Simulation summary

crystal; space group; case; method; remark; result; lab value
C15 LaCo2; Fd-3m; -; PBEsol+DMFT; -; "largest lasting moment of a d shell in the paramagnet 0.488 μB; largest instantaneous moment of a d shell 1.530 μB; mass enhancement of the quasiparticles 1.874"; -
intermetallic Mn₂OsSn; F4̄3m; on the lattice of Mn2FeSn; SCAN; -; net moment 1.94 μB/atom; -
RbPtO₆Cl; P312; -; DFT-PBEsol; -; volume 14.5 Å³/atom; -
delafossite PtCoO₂; -; +3% shear strain between [1-100] and [11-20]; r²SCAN+SOC; -; calculated band gap 0.00 eV; unstrained PtCoO2 (delafossite 3R, R-3m): band gap = 0 eV (metallic, no gap)
palladium platinum silver sulfide PdPtAgS₃; C2/m; -; LMBJ; -; calculated band gap 0.95 eV; -
Cu₂CdGeTe₄; I4̄2m; at 1 GPa; r²SCAN+rVV10; -; calculated smallest direct gap 0.254 eV; -
francium cesium sodium hydride Fr₂Cs₃NaH₆; Cm; -; DFT-PBEsol; -; mean electron mass 0.42 m_e; -
Ba₂SF₂; P3̄m1; -; PET-MAD-S 1.6+D3(BJ) (machine-learned potential); -; energy of formation -3.58 eV/atom; -
intermetallic NiAuSn; I4/mmm; -1.5% uniaxial strain along [100]; r²SCAN+rVV10; -; volume 16.9 Å³/atom; -
TiNBr; R3̄m; -2% uniaxial strain along [11-20]; optB88-vdW; -; "energy relative to the unstrained cell 2.803 meV/atom; uniaxial stress, positive in tension -2.787 GPa"; -
B2 TiAl; Pm3̄m; -; DFT-PBEsol; -; volume 15.7 Å³/atom; -
yttrium gallium silicide YGa₂Si₂; C2/m; -; DFT-PBEsol; -; "density of states within about 0.2 eV of the Fermi level 0.434 states/eV per atom; Drude plasma energy (mean over directions) 6.116 eV; resistivity times mean free path, ρλ (mean over directions) 10.64 10⁻¹⁶ Ω m²"; -
GaAl2PAs2; I-4m2; +2.4% biaxial strain in the (001) plane; DFT-r2SCAN; -; "energy relative to the unstrained cell 9.577 meV/atom; mean in-plane stress, positive in tension 2.860 GPa"; -
Ca₆Te₂Se₃; C2/m; -; DFT-PBEsol; -; elastic Debye temperature 277.4 K; -
Zr2InN; P63/mmc; +1.5% uniaxial strain along [0001]; DFT-HSE06; -; calculated band gap 0.00 eV; -
Au₂MgSiTe₄; I4̄; -; WC; -; volume 30.3 Å³/atom; -
silver aluminum telluride AgAlTe₂; I4̄2d; -; mBEEF; -; energy of formation -0.49 eV/atom; -
Cd₂Si₂P₃Bi; C2; -; TASK; -; mean electron mass 0.24 m_e; -
bismuth gallium oxide BiGaO₃; R3c; -; DFT-r2SCAN; without LO-TO splitting; top optical phonon 689 cm-1; -
intermetallic Sc₂FeRuIn₂; Amm2; +3.6% uniaxial strain along [100], other dimensions held; DFT-r2SCAN; without LO-TO splitting; top optical phonon 273 cm-1; -
Pb2Si; P3m1; -; PET-MAD-S 1.6 (machine-learned potential); -; "shear modulus (Hill average) 15.51 GPa; Young's modulus (Hill average) 41.31 GPa; elastic constant C11 64.07 GPa; elastic constant C12 29.56 GPa; elastic constant C13 28.62 GPa; elastic constant C33 67.21 GPa"; -
intermetallic PtCuAl; P3̄m1; -; DFT-r2SCAN; -; "density of states within about 0.2 eV of the Fermi level 0.293 states/eV per atom; Drude plasma energy (mean over directions) 7.687 eV; Drude plasma energy (in the basal plane) 7.815 eV; Drude plasma energy (along c) 7.424 eV; resistivity times mean free path, ρλ (mean over directions) 8.646 10⁻¹⁶ Ω m²; resistivity times mean free path, ρλ (in the basal plane) 8.310 10⁻¹⁶ Ω m²"; -
yttrium scandium indium nitride YScIn₂N₄; P4mm; -2% uniaxial strain along [001]; DFT-r2SCAN; -; "lattice constant a 3.362 Å; lattice constant c 9.094 Å; density 6.779 g/cm³; mean distance to the nearest neighbour 2.230 Å; shortest distance from N to its first shell of neighbours 2.189 Å; longest distance from N to its first shell of neighbours 2.402 Å"; -
tantalum germanide TaGe; Cmmm; -; DFT-r2SCAN; -; "density 11.58 g/cm³; mean distance to the nearest neighbour 2.707 Å; lattice constant a 4.640 Å; lattice constant b 11.27 Å; lattice constant c 2.782 Å; mean distance from the Ta site to its 4 nearest neighbours 2.707 Å"; -
barium silver silicide BaAgSi₃; I4mm; -; OFR2; -; energy of formation -0.24 eV/atom; -
Ti₃Ir₂AuGa₂Al; Amm2; -; DFT-HSE06; -; volume 15.3 Å³/atom; -
BiSeI; C2/m; -; rev-vdW-DF2; -; mean electron mass 0.19 m_e; -
copper gold antimonide Cu₃AuSb₈; C2/m; -; DFT-PBEsol; -; volume 23.3 Å³/atom; -
aluminum niobium oxide AlNbO₄; Cmmm; -; DFT-HSE06; -; "transverse speed of sound in a polycrystal 5.127 km/s; elastic Debye temperature 781.5 K"; -
In₂TeSSe; Cc; -; DFT-PBEsol; -; static permittivity 9.3; -
lanthanum scandium indium telluride La₂ScIn₃Te₆; Cm; -; DFT-PBEsol; -; "shear modulus (Hill average) 14.48 GPa; Young's modulus (Hill average) 37.62 GPa; highest zone-centre vibration of the computed cell 189.7 cm⁻¹; energy of mixing from ScInTe2 and LaInTe2 in the R3m structure 12.92 meV/atom; Poisson's ratio (Hill average) 0.299; longitudinal speed of sound in a polycrystal 2.922 km/s"; -
stannite Cu₂ZnGeTe₄; -; -; DFT-HSE06; -; calculated smallest direct gap 0.492 eV; -